Calculated properties

| crystal | space group | system | theory | remark | result | lab value |
|---|---|---|---|---|---|---|
| InGaAl2S6 | #164 | - | MACE-MPA-0 (machine-learned potential) | - | formation energy -0.70 eV/atom | - |
| CaF2-type cobalt disilicide | - | ε_biax = -1.5% in the (111) plane, all other strains zero | rSCAN | - | density of states within about 0.2 eV of the Fermi level 0.309 states/eV per atom; mean Fermi velocity 8.158 10⁵ m/s | - |
| MgMnSe2 | #8 | - | PET-OMat-S+D3(BJ) (machine-learned potential) | - | volume 25.2 Å³/atom | - |
| Sr2ScTaO6 | #38 | [001]–[100] shear strain: +3.6% | PBEsol | - | energy relative to the unstrained cell 3.656 meV/atom; shear stress 2.465 GPa | - |
| CaTiO2Se | #156 | - | MACE-MPA-0 (machine-learned potential) | - | bulk modulus 103 GPa | - |
| V5Si3 | P63/mcm | - | PBE | - | density 5.313 g/cm³; mean distance to the nearest neighbour 2.449 Å; lattice constant a 7.112 Å; lattice constant c 4.836 Å; mean distance from the V site to its first shell of neighbours 2.749 Å | density 5.27 g/cm³ (hexagonal, Mn5Si3 type, phase marked (C) in the table), a = 7.135, c = 4.842 Å (hexagonal, Mn5Si3 type, phase marked (C) in the table) |
| ordered Ge0.5Si0.5O2 | #65 | - | HSEsol | - | computed smallest direct gap 4.623 eV | - |
| NaLiS2 | P63/mmc | -1.5% biaxial strain in the (0001) plane | PBEsol | - | lattice constant a 4.071 Å; lattice constant c 10.41 Å; density 2.091 g/cm³; mean distance to the nearest neighbour 2.409 Å; shortest distance from Li to its first shell of neighbours 2.579 Å; longest distance from Li to its first shell of neighbours 2.579 Å | - |
| Sc2YAlAs4 | #47 | external pressure of 5 GPa | RPBE | - | density of states within about 0.2 eV of the Fermi level 0.123 states/eV per atom | - |
| ordered W0.5Mo0.5N | #25 | [010]–[100] shear strain: +2.25% | PBEsol | - | mean distance to the nearest neighbour 2.148 Å; shortest distance from W to its first shell of neighbours 2.142 Å; longest distance from W to its first shell of neighbours 2.196 Å | - |
| beta-brass (CuZn) | #221 | - | r²SCAN | - | formation energy -0.10 eV/atom | formation enthalpy -23.9 kJ/mol, or -0.124 eV/atom |
| Mg3Y2As4 | #215 | ε_biax = +1.5% in the (001) plane, all other strains zero | PBE | without LO-TO splitting | highest zone-center phonon frequency 297 cm-1 | - |
| ordered CdS0.5Se0.5 | #160 | (0001) in-plane biaxial strain of +1% | PBEsol | - | strain normal to the (0001) plane -0.894 % | - |
| Cu4In3AlO8 | #10 | ε = +1% along [001], all other strain components zero | r²SCAN | - | energy relative to the unstrained cell 1.310 meV/atom; uniaxial stress, positive in tension 3.786 GPa | - |
| K3Cl2Br | #164 | - | PBE+D3(BJ) | - | volume 28.0 Å³/atom | - |
| potassium tetrathiophosphate | #121 | - | PET-MAD-S 1.6+D3(BJ) (machine-learned potential) | - | lowest optical phonon at the zone centre (negative if imaginary) -37.58 cm⁻¹ | - |